Computed values

Q: What does SCAN give for SnHf2In4O12 (P1) (remark: doubtful: it includes the strain energy of another functional's geometry)?
A: The formation energy per atom is -2.47 eV per atom.

Q: What does r2SCAN give for FeSbO4 (I41md) (-1.2% biaxial strain in the (001) plane)?
A: The atomic volume is 10.9 Å3/atom.

Q: What does OFR2 give for Cr2W4NbZrN4 (I4mm) (uniaxially strained by +2.4% along [001], zero transverse strain)?
A: The D(E) averaged from about 0.4 eV below to about 0.4 eV above E_F is 0.383 states/eV per atom.

Task: estimate the r2SCAN result for Al2Cd4Y3 (C2/m).
Answer: atomic volume 23.3 Å3/atom

Q: What does PBEsol give for OsSc2LiO6 (P21/c) (+1.5% (001) biaxial strain)?
A: The calculated band gap is 0.00 eV.

Task: estimate the WC result for TiY3N (Pm-3m).
Answer: D(E) averaged from about 0.2 eV below to about 0.2 eV above E_F 1.257 states/eV per atom, spin polarisation of the electronic states near the Fermi level 14.60 % and largest single-site spin moment (m_max) 1.351 Bohr magnetons

Task: estimate the r2SCAN result for Ti5TaRu6 (Cmmm) (-3% biaxial strain in the (100) plane).
Answer: maximum first-shell bond length around ruthenium 2.698 angstrom and relative change in the (100) interplanar spacing 2.531 %

Task: estimate the PBEsol result for CoAg6 (R-3).
Answer: atomic volume 15.9 Å3/atom

Q: What does PBEsol give for hexagonal WC?
A: The D(E) averaged from about 0.2 eV below to about 0.2 eV above E_F is 0.147 states/eV per atom, the polycrystalline shear modulus in the Voigt-Reuss-Hill approximation is 296.5 GPa, the Young's modulus E in the Hill approximation is 716.4 GPa, the elastic constant C11 is 736.9 GPa, the elastic constant C12 is 243.5 GPa and the elastic constant C13 is 188.4 GPa.
Measurements on it find a shear modulus of 282 GPa (hexagonal), a Young's modulus of 708.04 GPa (hexagonal, 293 K), a C11 of 720 GPa (single crystal, ultrasonic pulse-echo), a C12 of 254 GPa (single crystal) and a C13 of 267 GPa (single crystal).

Task: estimate the LDA result for ZrMoCN (P4mm).
Answer: D(E) averaged from about 0.2 eV below to about 0.2 eV above E_F 0.564 states/eV per atom

Q: What does PBEsol give for Cd2Pb2SeTe3 (Pmm2)?
A: The atomic volume is 28.9 Å3/atom.

Task: estimate the r2SCAN+rVV10 result for Hf4Se2TeS5 (Cm).
Answer: crystal density 6.527 g/cm³, avg. NN distance r_NN 2.586 angstrom, lattice parameter a 12.48 angstrom, unit-cell parameter b 7.395 angstrom, c 8.782 angstrom and angle between the a and c axes of the conventional cell 133.3 degrees

Task: estimate the PBEsol result for Nb3Ru (P21/m) (remark: doubtful: it relaxed to a cell whose proportions differ from the given one's by over 8%).
Answer: calculated band gap 0.00 eV

Task: estimate the r2SCAN result for cubic TiCdO3.
Answer: calculated minimum vertical band gap 1.277 eV
In the lab, TiCdO3 (Pnma) shows a band gap of 2.8 eV (powder, diffuse reflectance).

Q: What does HSE06 give for Pb2ZnBeAs4 (C2)?
A: The calculated band gap is 0.19 eV.

Task: estimate the PBEsol result for Bi5Ta3In (P6/mmm) (-3% (10-10) biaxial strain, out-of-plane dimension fixed).
Answer: D(E) averaged from about 0.2 eV below to about 0.2 eV above E_F 0.544 states/eV per atom, strain energy 22.09 meV per atom and average of the two in-plane principal stresses (tension taken as positive) -4.542 GPa

Q: What does HSE06+D3 give for C7H9NO2S (P1) (at 2 GPa) (remark: doubtful)?
A: The hole eff. mass (directional harmonic avg.) is 2.247 m_0.

Q: What does r2SCAN give for Pt6SiSb (P4/mmm)?
A: The atomic volume is 15.7 Å3/atom.

Task: estimate the B1WC result for TeSeO4 (Pmm2).
Answer: calculated band gap 2.59 eV

Task: estimate the PBEsol+DMFT result for GaPtV (Cmcm).
Answer: largest screened d-shell local moment in the paramagnetic phase 1.146 Bohr magnetons, largest instantaneous d-electron local moment 2.199 Bohr magnetons and quasiparticle mass renormalisation 1.986

Q: What does PET-OMAD-S (machine-learned potential) give for La4ZnAg2Ga (R3m) (R3m order with 75% unlike pairs)?
A: The formation energy per atom is -0.42 eV per atom.

Q: What does TM give for Ag5SbO4S (P4/nmm) (remark: doubtful: it includes the strain energy of another functional's geometry)?
A: The formation energy per atom is -0.44 eV per atom.

Q: What does SevenNet-0 (machine-learned potential) give for RuMn4Nb5 (P4/mmm)?
A: The K_0 is 224 GPa.

Q: What does PBEsol give for Al6BAs7 (R3m) (+2.25% (0001) biaxial strain) (remark: doubtful: the gap is so narrow that the bands may be inverted)?
A: The electron band mass is 0.08 m_0.